compound  space group  system  functional  remark  result  measured
strontium telluride  P6₃/mmc, #194  (101̄0) slab, 8.0-Å-thick slab  PBEsol+D3(BJ)  -  conduction band minimum below the vacuum level 3.04 eV  SrTe (Fm-3m): electron affinity = 2.4 eV (temperature dependence of conductivity and thermionic emission)
W₄Mo₄Cr  Fmmm, #69  -  MACE-MPA-0 (machine-learned potential)  -  formation energy per atom 0.03 eV/atom  -
NbAu  Cmme, #67  (100) slab, 3.6-Å-thick slab  GGA-PBEsol  -  computed E_gap 0.00 eV  -
MgMnP  P4/nmm, #129  (100) slab, 5.6-Å-thick slab  HSE  -  near-Fermi-level density of states (DOS, window half-width ≈ 0.2 eV) 0.128 states/eV per atom; spin polarization ratio near the Fermi energy 64.59 %; largest on-site spin moment 4.041 Bohr magnetons  -
monoclinic zinc diphosphide  -  Ni dopant on a P site (site 3 of 4), site fraction 1/16  r²SCAN  -  cell parameter a 8.842 Å; lattice constant b 7.229 Å; length of lattice vector c 7.560 Å; mean dopant-site bond length (CN = 4) 2.292 Å; change in cell volume per atom -0.258 %  -
ScCr2AlS6  R3  neutral Al-on-Cr antisite (site 2 of 2), 30-atom cell  HSE  -  computed widest gap in the density of states around EF 1.725 eV; computed ε(lowest unoccupied) − ε(highest occupied) 1.725 eV; net spin magnetic moment per cell 15 Bohr magnetons; largest on-site spin moment 3.053 Bohr magnetons  -
CdHg₅STe₅  Cm, #8  Al dopant on a Hg site (site 5 of 5), site fraction 1/15  HSE  -  computed ε(lowest unoccupied) − ε(highest occupied) 0.000 eV  -
RhAsS  P2₁3, #198  (001) slab, 11.5-Å-thick slab  sX-LDA  doubtful: it includes the strain energy of another functional's geometry  surface energy 1.40 J/m²  -
CdSn₄Te₅  I4/m, #87  (100) slab, 14.8-Å-thick slab  MS1  -  work function 4.19 eV  -
Mg₂Ag₃In  P3̄m1, #164  (101̄0) slab, 12.2-Å-thick slab  r²SCAN  -  surface energy 0.93 J/m²  -
La₂Au₄Ag₃  Fmmm, #69  (001) slab, 14.5-Å-thick slab  HSE  -  computed E_gap 0.00 eV  -
monoclinic Pt₃Si  -  -  HSE  -  near-Fermi-level density of states (DOS, window half-width ≈ 0.4 eV) 0.197 states/eV per atom  -